Calculated properties

cristobalite-like GeSe$_2$(110) slab (I-42d), 14.3 Å film
functional: DFT (LDA)
CBM depth below vacuum: 4.95 eV

IK(001) slab (Fm-3m), 17.5 Å film
functional: DFT (LDA)
CBM depth below vacuum: 1.92 eV
experiment: IK (Fm-3m): electron affinity = 1.1 eV

reidite (ZrSiO4) (I41/a), (001) surface, 10.5 Å film
functional: DFT (LDA)
CBM depth below vacuum: 3.64 eV

AlN$_2$Sc(110) slab (P4/mmm), 10.7 Å film
functional: DFT-HSE06
CBM depth below vacuum: 1.74 eV

AlAsGa$_3$P$_3$(11-20) slab (R3m), 9.7 Å film
functional: DFT-PBEsol
CBM depth below vacuum: 4.51 eV

CdHg$_2$Te$_3$(11-20) slab (P3m1), 6.9 Å film
functional: DFT-r2SCAN
CBM depth below vacuum: 3.99 eV

Ga3PAs2 (Imm2), (100) surface, 7.9 Å film
functional: HSE06@PBE
CBM depth below vacuum: 3.75 eV

Si3CGe2 (P3m1), (11-20) surface, 3.6 Å film
functional: DFT (LDA)
CBM depth below vacuum: 4.57 eV

antifluorite Rb$_2$Se(111) slab, 4.6 Å film
functional: DFT-PBEsol
CBM depth below vacuum: 1.32 eV

HgS$_4$Zn$_3$(010) slab (Cm), 7.9 Å film
functional: DFT-PBE
CBM depth below vacuum: 4.13 eV

NbS$_6$TaW (Cm), 2D form, 1 layer
functional: optB88-vdW
CBM depth below vacuum: 5.86 eV

BInP$_2$(11-20) slab (R3m), 5.4 Å film
functional: DFT-r2SCAN
CBM depth below vacuum: 4.06 eV

LaO$_3$Y, (010) thin film, about 8 Å thick (on the ordered crystal's own axes), with Lu for the outermost La
functional: HSE06@PBE
CBM depth below vacuum: 1.70 eV

In$_2$SSe (R3m), 2D form, 2 layers
functional: r2SCAN+D3(BJ)
remark: doubtful
CBM depth below vacuum: 4.69 eV

rock-salt PbTe(001) slab (Fm-3m), 13.1 Å film
functional: r2SCAN+rVV10
CBM depth below vacuum: 3.44 eV
experiment: PbTe (Fm-3m): electron affinity = 4.6 eV (photoemission)

thortveitite-type In$_2$O$_7$Si$_2$(110) slab, 10.3 Å film
functional: DFT (LDA)
CBM depth below vacuum: 5.23 eV

β-Ge$_3$N$_4$(0001) slab (P6$_3$/m), 6.2 Å film
functional: HSE06+D3(BJ)
CBM depth below vacuum: 4.84 eV

CaC2-I (I4/mmm), (110) surface, 13.5 Å film
functional: HSE06@PBE
CBM depth below vacuum: 3.06 eV

AlGaO$_3$(10-11) slab (R-3), 16.1 Å film
functional: DFT-PBEsol
CBM depth below vacuum: 4.36 eV

AsGaInSb(11-20) slab (P3m1), 8.7 Å film
functional: DFT (LDA)
CBM depth below vacuum: 4.26 eV

AsClCuGa(010) slab (Cc), 7.9 Å film
functional: DFT-PBE
CBM depth below vacuum: 3.74 eV

MgHgO2 (P3m1), (11-20) surface, 5.1 Å film
functional: DFT-PBE
CBM depth below vacuum: 3.58 eV

HgNa$_2$O$_2$, (110) thin film, about 7 Å thick, with Ca for the outermost Hg
functional: DFT-PBE
CBM depth below vacuum: 1.79 eV

anatase HfO$_2$(001) slab, 5.3 Å film
functional: DFT-PBE
CBM depth below vacuum: 2.09 eV
experiment: HfO2 (phase not stated): electron affinity = 2.7 eV